Calculated properties

BLYP predicts that palladosilicide (Pd2Si) has a volume of 15 Å³ per atom. Experiment gives it a volume of 13.94 Å³/atom (diffraction). vdW-DF2 predicts that cubic Laves phase LuAl2 (space group Fd-3m) has a volume of 20 Å³ per atom. PBE0 predicts that Ba3Zr2S7 (space group P42/mnm) has a volume of 27 Å³ per atom. Measurements on Ba3Zr2S7 (P42/mnm) find a volume of 26.32 Å³/atom (153 K, diffraction). vdW-DF3-opt2 predicts that hexagonal La2O2S has a volume of 20 Å³ per atom. Measurements on it find a volume of 19.70 Å³/atom (diffraction). optB86b-vdW predicts that half-Heusler HfNiSn (space group F-43m) has a volume of 19 Å³ per atom. Measurements on HfNiSn (F-43m) find a volume of 18.76 Å³/atom (diffraction). r2SCAN+D4 predicts that B2 ScPt has a volume of 18 Å³ per atom. Experiment gives it a volume of 17.48 Å³/atom (diffraction). HSE06+D3 predicts that NaB3O5 (space group P21/c) has a volume of 11 Å³ per atom. Measurements on it find a volume of 11.12 Å³/atom (diffraction). AM05 gives TiAu2 (space group I4/mmm) a volume of 16 Å³ per atom. In the lab, it shows a volume of 16.74 Å³/atom (diffraction). B3LYP gives Mn5Si3-type Ti5Si3 a volume of 16 Å³ per atom. In experiments on it, the volume is 15.57 Å³/atom (diffraction). r2SCAN predicts that C (space group Fd-3m) has a volume of 6 Å³ per atom. Experiment gives it a volume of 5.67 Å³/atom (303 K, diffraction). B3LYP gives orthorhombic CuGeO3 (space group Pmma) a volume of 14 Å³ per atom. Experimentally, CuGeO3 (Pmma) has a volume of 11.98 Å³/atom (diffraction). r2SCAN0 gives KSb (space group P21/c) a volume of 38 Å³ per atom. Measurements on it find a volume of 37.39 Å³/atom (diffraction). r2SCAN gives L12 PdAu3 (space group Pm-3m) a volume of 17 Å³ per atom. r2SCAN gives rock-salt KF a volume of 19 Å³ per atom. When KF (Fm-3m) is measured, the volume is 19.11 Å³/atom (diffraction). SCAN gives CsCl-type YRh a volume of 20 Å³ per atom. Experimentally, YRh (Pm-3m) has a volume of 19.77 Å³/atom (diffraction). r2SCAN gives USi2 (space group I41/amd) a volume of 19 Å³ per atom. In experiments on USi2 (I41/amd), the volume is 18.14 Å³/atom (diffraction). r2SCAN0 gives Ni4B3 (space group Pnma) a volume of 8 Å³ per atom. Experimentally, it has a volume of 8.36 Å³/atom (diffraction). PET-OMat (a learned potential that was trained on PBE), at its own relaxed structure and not DFT's predicts that Pd2In3 (space group P-3m1) has a volume of 21 Å³ per atom. PBEsol predicts that Fe2P-type Pt2Ge (space group P-62m) has a volume of 15 Å³ per atom. HSEsol gives Cs2CdSn3Se8 (space group P212121) a volume of 34 Å³ per atom. In the lab, it shows a volume of 33.44 Å³/atom (293 K, diffraction). revPBE+D3 gives Ca10Ge16B6O51 (space group Pba2) a volume of 12 Å³ per atom. revPBE gives Rb2CuCl4 (space group Cmce) a volume of 33 Å³ per atom. In the lab, it shows a volume of 28.70 Å³/atom (diffraction). LDA predicts that Pt2B (space group P63/mmc) has a volume of 12 Å³ per atom. revPBE gives CdCl2-type NiCl2 (space group R-3m) (remark: it relaxed far from the starting structure) a volume of 29 Å³ per atom. In the lab, it shows a volume of 20.31 Å³/atom (diffraction).